DFT results

Calculations on Nb2O3Se (space group P3m1, No. 156) (+1.5% biaxial strain parallel to (0001)) with PBE+D2 yield a computed band gap of 0.00 eV.
Calculations on Pb2CGe (space group Cm, No. 8) (-3% biaxial strain parallel to (100)) with r2SCAN meta-GGA yield a computed band gap of 0.00 eV.
With optB88-vdW, we obtain for W2Mo2S3Te5 (space group Pm, No. 6) (+1.5% strain applied along the [100] axis) a computed band gap of 0.43 eV.
Calculations on Ni3Sb2PCl (space group C2, No. 5) (-1% strain applied along the [001] axis) with rev-vdW-DF2 yield a computed band gap of 0.00 eV.
As measured, unstrained ZnTe (F-43m) has a band gap of 2.28 eV (298 K). With GGA-PBEsol, we obtain for ZnTe (zinc telluride) (space group F-43m, No. 216) (ε_biax = +3% in the (001) plane, all other strains zero) a computed band gap of 0.92 eV.
Measurements on Cd0.5Zn0.5S0.5Se0.5 (wurtzite, P63mc) find a band gap of 2.43 eV (film, 300 K, optical transmission). Calculations on CdZnSSe (space group P-6m2) with r2SCAN meta-GGA yield a computed band gap of 1.63 eV.
With HSE06 hybrid DFT, we obtain for SnGeSi2O8 (space group Pmmm, No. 47) a computed band gap of 3.68 eV.
With RPBE, we obtain for LuNbS4 (space group I-4m2, No. 119) (under 3 GPa pressure) a computed band gap of 0.00 eV.
Measurements on WSSe (P3m1) find an optical gap of 1.89 eV (film, 1 layer, 4 K, reflectance contrast and photoluminescence). Calculations on WSSe (space group P-6m2, No. 187) (+3% biaxial strain parallel to (0001)) with PBE+D3(BJ) yield a computed band gap of 0.40 eV.
Experiment gives MgTe (P63mc) a band gap of 3.49 eV (β, wurtzite, direct). Calculations on wurtzite MgTe (space group P63mc) with DFT-LDA yield a computed band gap of 2.14 eV.
Experiment gives InAs (sphalerite, F-43m) at ambient pressure a band gap of 0.36 eV (at Γ). Calculations on InAs (indium monoarsenide) (space group F-43m, No. 216) (under 3 GPa pressure) with PBE+D3(BJ) yield a computed band gap of 0.00 eV.
Calculations on LaCrTeO6 (space group P-31c, No. 163) (+2.25% strain applied along the [11-20] axis) with HSE06 hybrid DFT yield a computed band gap of 4.13 eV.
Calculations on Cu2SnO4 (space group Fd-3m, No. 227) with HSE06 hybrid DFT yield a computed band gap of 0.00 eV.
Calculations on KLaAu4O8 (space group I-4, No. 82) with HSE06@PBE yield a computed band gap of 3.21 eV.
With PBE+D3(BJ), we obtain for SbVSe4 (space group P-6m2, No. 187) (+2% biaxial strain parallel to (0001)) a computed band gap of 0.00 eV.
With TPSS, we obtain for CdZn2S3 (space group P3m1) (-2.4% uniaxial strain along [1-100]) a computed band gap of 1.49 eV.